Simulation summary

Formula & Symmetry & System & Functional & Remark & Result & experimental value \\
\hline
intermetallic SrPdIn & #62 & - & r2SCAN & - & ΔE$_{f}$ -0.72 eV per atom & - \\
KNaTe & Pnma & - & r2SCAN & - & net spin moment 0.00 μB/atom & - \\
CdZn$_{2}$Se$_{3}$ (cadmium zinc selenide) & #9 & - & r2SCAN+rVV10 & - & density 5.48 g cm⁻³; decomposition energy ΔE$_{d}$ (compound minus competing phases) 7 meV per atom; cohesive energy E$_{c}$ 2.92 eV per atom & - \\
Cs2SiSe3 & C2/m & - & strained cells' stresses (r2SCAN+rVV10) & - & P-wave modulus (AMSET input) 26 GPa & - \\
K$_{2}$NaAlAs$_{2}$ (potassium sodium aluminum arsenide) & #72 & - & DD-RSH-CAM with spin-orbit coupling & - & calculated DD-RSH-CAM minimum direct gap minus fundamental gap 0.16 eV & - \\
intermetallic HfTaRe & #74 & - & r2SCAN & - & width of the hyperbolic energy window 0.00 eV; C*$_{ab}$ 1; lightness index L* 81.9; a* -1; yellowness (b*) -1; minimum plasma frequency over polarization directions 3.89 eV & - \\
intermetallic ScHf$_{3}$ & #194 & (21$\bar{3}$2) surface & r2SCAN & - & work function 3.35 eV & - \\
AgIn$_{5}$Se$_{4}$S$_{4}$ & #111 & - & r2SCAN+rVV10 & - & cell volume per atom 26.9 Å3/atom & - \\
CdBe$_{4}$Te$_{5}$ (cadmium beryllium telluride) & #119 & - & Boltzmann equation in r2SCAN+rVV10 & - & coherence fraction κ$_{C}$/(κ$_{P}$ + κ$_{C}$) at 300 K from r2SCAN BTE calculations 0.76 %; lattice thermal conductivity anisotropy κ$_{max}$/κ$_{min}$ at 300 K (dispersion-corrected r2SCAN) 2.66; lattice thermal conductivity along the least conductive direction at 300 K (dispersion-corrected r2SCAN) 5.11 W m⁻¹ K⁻¹; average frequency-normalised phonon broadening at 300 K from r2SCAN including dispersion interactions 0.7 %; average lattice thermal conductivity at 300 K from the Boltzmann transport equation with r2SCAN 10.78 W m⁻¹ K⁻¹ & - \\
SrCaTi$_{2}$Ge$_{2}$O$_{10}$ & #4 & - & r2SCAN+rVV10 & - & bulk elastic modulus 122 GPa & - \\
Sc2In & P63/mmc & - & r2SCAN & - & density 4.92 g cm⁻³; decomposition energy ΔE$_{d}$ (compound minus competing phases) -31 meV per atom; cohesive energy E$_{c}$ 3.96 eV per atom; total density of states (TDOS) at E$_{F}$ 0.88 per eV per atom & - \\
Ba$_{3}$As$_{4}$ (barium arsenide) & #43 & - & Meep, on r2SCAN+rVV10 with the gap of HSE06 & - & wire-grid polarisation extinction ratio for 365 nm light 20.3 dB; WGP transmission T (λ = 365 nm) 69 % & - \\
YCu3O4 & Pm-3n & - & r2SCAN & - & ΔE$_{f}$ -1.62 eV per atom & - \\
Sc6S5 & C2/m & (10-1) surface & r2SCAN & - & surface energy σ 0.70 J/m^2 & - \\
Cu$_{2}$MgSiSeS$_{3}$ & #31 & - & HSE06 & - & calculated band-gap energy 2.73 eV & - \\
NaHg$_{2}$O$_{2}$I & #180 & - & r2SCAN+rVV10 & - & cell volume per atom 21.2 Å3/atom & volume = 21.50 Å³/atom (diffraction) \\
Cd$_{4}$BeTe$_{5}$ (cadmium beryllium telluride) & #82 & - & Boltzmann equation in r2SCAN+rVV10 & - & coherence fraction κ$_{C}$/(κ$_{P}$ + κ$_{C}$) at 300 K from r2SCAN BTE calculations 2.53 %; κ$_{L}$ anisotropy (max/min) at 300 K from the r²SCAN phonon BTE 1.16; minimum over directions of the lattice thermal conductivity κ$_{l}$ at 300 K from r2SCAN Boltzmann transport 3.26 W m⁻¹ K⁻¹; average frequency-normalised phonon linewidth at 300 K (Boltzmann transport, r2SCAN) 1.45 %; average lattice thermal conductivity at 300 K (r2SCAN+rVV10) 3.62 W m⁻¹ K⁻¹ & - \\
CuGaI4 & I-4 & - & r2SCAN & - & bulk elastic modulus 9 GPa & - \\
Sc$_{5}$SbTe$_{4}$ & #166 & - & anisotropic Eliashberg theory in r2SCAN & - & anisotropic Eliashberg T$_{c}$ (r2SCAN) 0.0 K & - \\
TaGe$_{2}$ (tantalum digermanide) & #180 & compare: mixture & RPBE against the same mixture relaxed again & - & RPBE energy relative to the mixture of competing phases -1 meV per atom & - \\
Cs2Mo3O10 & C2/c & - & r2SCANh & - & static k value 7.4 & - \\
LiNbO3-type ZnSnO3 & R3c & - & DD-r2SCANH with spin-orbit coupling & - & calculated band-gap energy 4.11 eV & band gap = 3.4 eV \\
Ca$_{10}$(PO$_{4}$)$_{6}$Se & #147 & - & r2SCAN & - & density 3.27 g cm⁻³; decomposition energy ΔE$_{d}$ (compound minus competing phases) -18 meV per atom; cohesive energy E$_{c}$ 5.85 eV per atom & - \\
Ca$_{3}$Ga$_{2}$O$_{6}$ (calcium gallium oxide) & #166 & (10$\bar{1}$1) surface & r2SCAN+rVV10 & perhaps lowered by a distortion & surface energy σ 1.26 J/m^2 & - \\